Computed values

crystal  symmetry  system  method  result  measured
BeZnGe2N4  Pmn2_1  element: Ge  r2SCAN+rVV10, harmonic  r2SCAN-calculated lowest optical vibrational frequency at Γ (minus sign for imaginary modes) 148 cm-1; max. phonon frequency at q = 0 (r2SCAN, without NAC) 818 cm-1; r2SCAN frequency of the softest cell-doubling mode (imaginary shown as negative) 104 cm-1; largest imaginary phonon frequency (r2SCAN, given as negative, 0 if none) 0 cm-1; highest phonon frequency calculated with r2SCAN 867 cm-1; mean vibrational frequency from the r²SCAN functional 482 cm-1  -
LiMgH3  R3c  -  r2SCAN, harmonic  r2SCAN-calculated lowest optical vibrational frequency at Γ (minus sign for imaginary modes) 203 cm-1; max. phonon frequency at q = 0 (r2SCAN, without NAC) 1430 cm-1; r2SCAN frequency of the softest cell-doubling mode (imaginary shown as negative) 162 cm-1; largest imaginary phonon frequency (r2SCAN, given as negative, 0 if none) 0 cm-1; highest phonon frequency calculated with r2SCAN 1430 cm-1; mean vibrational frequency from the r²SCAN functional 695 cm-1  -
NaLi2AsS4  I-42m  element: Na  r2SCAN, harmonic  r2SCAN-calculated lowest optical vibrational frequency at Γ (minus sign for imaginary modes) 82 cm-1; max. phonon frequency at q = 0 (r2SCAN, without NAC) 413 cm-1; r2SCAN frequency of the softest cell-doubling mode (imaginary shown as negative) 29 cm-1; highest phonon frequency calculated with r2SCAN 461 cm-1  -
Hg3AuCaCs  P3m1  -  r2SCAN, harmonic  r2SCAN-calculated lowest optical vibrational frequency at Γ (minus sign for imaginary modes) 36 cm-1; max. phonon frequency at q = 0 (r2SCAN, without NAC) 137 cm-1; r2SCAN frequency of the softest cell-doubling mode (imaginary shown as negative) 13 cm-1; largest imaginary phonon frequency (r2SCAN, given as negative, 0 if none) 0 cm-1; highest phonon frequency calculated with r2SCAN 150 cm-1; mean vibrational frequency from the r²SCAN functional 69 cm-1  -
PbZr3  I4/mmm  -  r2SCAN, harmonic  r2SCAN-calculated lowest optical vibrational frequency at Γ (minus sign for imaginary modes) 105 cm-1; max. phonon frequency at q = 0 (r2SCAN, without NAC) 196 cm-1; r2SCAN frequency of the softest cell-doubling mode (imaginary shown as negative) 53 cm-1; largest imaginary phonon frequency (r2SCAN, given as negative, 0 if none) 0 cm-1; highest phonon frequency calculated with r2SCAN 196 cm-1; mean vibrational frequency from the r²SCAN functional 124 cm-1  -
YLaCF  P-3m1  -  r2SCAN+rVV10, harmonic  r2SCAN-calculated lowest optical vibrational frequency at Γ (minus sign for imaginary modes) 49 cm-1; max. phonon frequency at q = 0 (r2SCAN, without NAC) 516 cm-1; r2SCAN frequency of the softest cell-doubling mode (imaginary shown as negative) 9 cm-1; largest imaginary phonon frequency (r2SCAN, given as negative, 0 if none) 0 cm-1; highest phonon frequency calculated with r2SCAN 518 cm-1; mean vibrational frequency from the r²SCAN functional 236 cm-1  -
Th3Pt3Sb4  I-43d  element: Sb  r2SCAN, harmonic  r2SCAN-calculated lowest optical vibrational frequency at Γ (minus sign for imaginary modes) 64 cm-1; max. phonon frequency at q = 0 (r2SCAN, without NAC) 168 cm-1; r2SCAN frequency of the softest cell-doubling mode (imaginary shown as negative) 47 cm-1; largest imaginary phonon frequency (r2SCAN, given as negative, 0 if none) 0 cm-1; highest phonon frequency calculated with r2SCAN 168 cm-1; mean vibrational frequency from the r²SCAN functional 108 cm-1  -
IrKTe2  R-3m  element: Te  r2SCAN+rVV10, harmonic  r2SCAN-calculated lowest optical vibrational frequency at Γ (minus sign for imaginary modes) 93 cm-1; max. phonon frequency at q = 0 (r2SCAN, without NAC) 182 cm-1; r2SCAN frequency of the softest cell-doubling mode (imaginary shown as negative) 28 cm-1; largest imaginary phonon frequency (r2SCAN, given as negative, 0 if none) 0 cm-1; highest phonon frequency calculated with r2SCAN 184 cm-1; mean vibrational frequency from the r²SCAN functional 128 cm-1  -
HfAuAl  P63mc  element: Au  r2SCAN, harmonic  r2SCAN-calculated lowest optical vibrational frequency at Γ (minus sign for imaginary modes) 84 cm-1; max. phonon frequency at q = 0 (r2SCAN, without NAC) 312 cm-1; r2SCAN frequency of the softest cell-doubling mode (imaginary shown as negative) 59 cm-1; largest imaginary phonon frequency (r2SCAN, given as negative, 0 if none) 0 cm-1; highest phonon frequency calculated with r2SCAN 332 cm-1; mean vibrational frequency from the r²SCAN functional 168 cm-1  -
2H-AlCuO2  -  -  r2SCAN, harmonic  r2SCAN-calculated lowest optical vibrational frequency at Γ (minus sign for imaginary modes) 77 cm-1; max. phonon frequency at q = 0 (r2SCAN, without NAC) 862 cm-1; r2SCAN frequency of the softest cell-doubling mode (imaginary shown as negative) 43 cm-1; largest imaginary phonon frequency (r2SCAN, given as negative, 0 if none) 0 cm-1; highest phonon frequency calculated with r2SCAN 881 cm-1; mean vibrational frequency from the r²SCAN functional 420 cm-1  AlCuO2 (delafossite 3R, R-3m): highest zone-centre phonon 773 cm⁻¹ (powder, 300 K, Raman spectroscopy)
argutite (GeO2)  -  -  r2SCAN, harmonic  r2SCAN-calculated lowest optical vibrational frequency at Γ (minus sign for imaginary modes) 167 cm-1; max. phonon frequency at q = 0 (r2SCAN, without NAC) 855 cm-1; r2SCAN frequency of the softest cell-doubling mode (imaginary shown as negative) 135 cm-1; largest imaginary phonon frequency (r2SCAN, given as negative, 0 if none) 0 cm-1; highest phonon frequency calculated with r2SCAN 855 cm-1; mean vibrational frequency from the r²SCAN functional 455 cm-1  highest zone-centre phonon 873 cm⁻¹ (rutile-type, 300 K, micro-Raman spectroscopy)
Be2NbB2  I4/mmm  -  r2SCAN, harmonic  r2SCAN-calculated lowest optical vibrational frequency at Γ (minus sign for imaginary modes) 351 cm-1; max. phonon frequency at q = 0 (r2SCAN, without NAC) 820 cm-1; r2SCAN frequency of the softest cell-doubling mode (imaginary shown as negative) 152 cm-1; largest imaginary phonon frequency (r2SCAN, given as negative, 0 if none) 0 cm-1; highest phonon frequency calculated with r2SCAN 820 cm-1; mean vibrational frequency from the r²SCAN functional 485 cm-1  -